Simulation summary

MACE-MPA-0 (machine-learned potential) run on IrRhPt2O8 (Immm) finished: average volume per atom = 11.2 Å³/atom
DFT (PBE) run on YAuSn(10-10) surface (P6_3mc), 12.2 Å film finished: nearest-neighbor distance averaged over all atoms = 2.878 Å, film thickness t from the outermost nuclear positions = 11.19 Å, shortest interatomic contact = 2.810 Å
DFT-LDA run on TiVSiGe (Cm) (remark: doubtful: it includes the strain energy of another functional's geometry) finished: energy relative to the composition-weighted average of TiVGe2 and TiVSi2 in their Pmm2 forms = 11.52 meV/atom
HSE06 hybrid DFT run on ScInAlGaO6 (R3) finished: calculated largest energy gap near the Fermi level = 4.770 eV, calculated gap between the highest occupied and lowest unoccupied levels = 4.770 eV
revPBE run on AlCu(11-20) surface (P-6m2), 9.8 Å film finished: DOS within ~0.2 eV of E_F = 0.299 states/eV per atom
DFT (PBEsol) run on GeSi3(11-20) surface (R3m), 3.9 Å film, hydrogen-capped finished: E_vac − E_VBM = 5.03 eV
DFT (PBE) run on SnSiO4 (Pmn2_1) finished: a = 2.985 Å, b lattice parameter = 9.176 Å, unit-cell parameter c = 4.479 Å, density = 5.706 g cm⁻³, nearest-neighbor distance averaged over all atoms = 1.879 Å, mean separation ⟨d⟩ between tin and its 6 closest neighbors = 2.049 Å
DFT (PBEsol) run on MnP-type IrSi(001) surface (Pnma), 12.5 Å film finished: work function = 4.87 eV; vs experiment: IrSi (Pnma): work function 5.08 eV (photoemission in UHV)
MACE-MPA-0 (machine-learned potential) run on Pd6GeSi2 (P31m), As_Si center, 1 in 6 finished: ΔE_sub = 0.65 eV
DFT-LDA run on Sb4SSe3Te2 (Cm), sheet, 2 layers (remark: doubtful) finished: E_vac − E_VBM = 5.73 eV
HSE06 hybrid DFT run on ZnCr2O4 (I4_1/amd), neutral V_Cr center, 28-atom cell (remark: doubtful) finished: calculated largest energy gap near the Fermi level = 1.597 eV
DFT (PBEsol) run on SnHfS3 (Pnma), (010) surface, 7.4 Å film finished: E_vac − E_VBM = 5.96 eV
PBE+D3 run on MgZnCdO3 (Cm) finished: conduction-band effective mass = 0.19 m_e
r2SCAN meta-GGA run on Pt2Pb7Sn (Cm) finished: DOS within ~0.4 eV of E_F = 0.475 states/eV per atom
HSE06@PBE run on InAl2As3 (P3m1), (11-20) surface, 8.3 Å film finished: calculated band-gap energy = 1.83 eV
HSE06@PBE run on GeSiO4(110) surface (C222_1), 15.2 Å film finished: calculated lowest direct bandgap = 6.044 eV
MACE-MPA-0 (machine-learned potential) run on CoAl(11-20) surface (R-3m), 8.0 Å film finished: γ_surf = 1.83 J/m2
vdW-DF-cx run on BAs (P63/mmc) finished: formation enthalpy = 0.45 eV/atom
HSE06@PBE run on GaAlAsSb (P3m1) finished: calculated band-gap energy = 0.71 eV
DFT (PBE) run on ScAlO3 (R32), Si_Al center, 1 in 8 (remark: doubtful: it includes the strain energy of another functional's geometry) finished: ΔE_sub = 3.63 eV
DFT (PBEsol) run on NbRe3S4Te4 (R3m), neutral V_Te center (next to 3 Re), 24-atom cell finished: DOS within ~0.4 eV of E_F = 0.451 states/eV per atom
WC run on Ag (Fm-3m), Si_Ag center, 1 in 27 (remark: doubtful) finished: DOS within ~0.4 eV of E_F = 0.266 states/eV per atom
DFT (PBE) run on Ba5CaN2Sb2 (I4/mmm) finished: Γ-point frequency of the computational cell's topmost phonon branch = 342.9 cm⁻¹
DFT (PBE) run on In3AlP2As2 (R3m), neutral Al_As center (next to 1 Al and 3 In), 32-atom cell (remark: doubtful) finished: total spin moment m_s of the cell = 0.223 Bohr magnetons, maximum local spin moment = 0.015 Bohr magnetons
r2SCAN meta-GGA run on AlB2-type VB2 (P6/mmm) finished: DOS within ~0.4 eV of E_F = 0.362 states/eV per atom
r²SCAN+SOC run on Hf2Ti5IrSi8 (Pm), neutral V_Ti center (site 4 of 5), 32-atom cell finished: DOS within ~0.4 eV of E_F = 0.407 states/eV per atom
r²SCAN+rVV10 run on Mo2SBr2 (Cmcm), Te substituting for Br (2-fold site), 1 in 12 finished: total spin moment m_s of the cell = 1 Bohr magnetons, maximum local spin moment = 0.362 Bohr magnetons
MACE-MPA-0 (machine-learned potential) run on MoSeTe (P6_3mc), neutral Mo_Te center, 24-atom cell, from the pure elements (remark: doubtful: it includes the strain energy of another functional's geometry) finished: formation energy E_f = 3.02 eV
rigid-ion Morse (force field) run on TiSiO4 (Pmn2_1) finished: Γ-point frequency of the computational cell's topmost phonon branch = 956.2 cm⁻¹
DFT (PBEsol) run on Ga2AlAsN2 (Pm) finished: energy relative to the composition-weighted average of Ga2AlN3 and Ga2AlAs3 in their Pm forms = 313.9 meV/atom
PET-OMat-S (machine-learned potential) run on Ti2Fe4SnC (P4/mmm) (remark: doubtful: the cell and its end members may not have kept one structure) finished: energy relative to the composition-weighted average of TiFe2Sn and TiFe2C in their Fm-3m forms = 125.5 meV/atom
PET-OMAD-S (machine-learned potential) run on InTaS2Se2 (P2_1/c) finished: lowest zone-center optical phonon frequency (negative if imaginary) = 41.29 cm⁻¹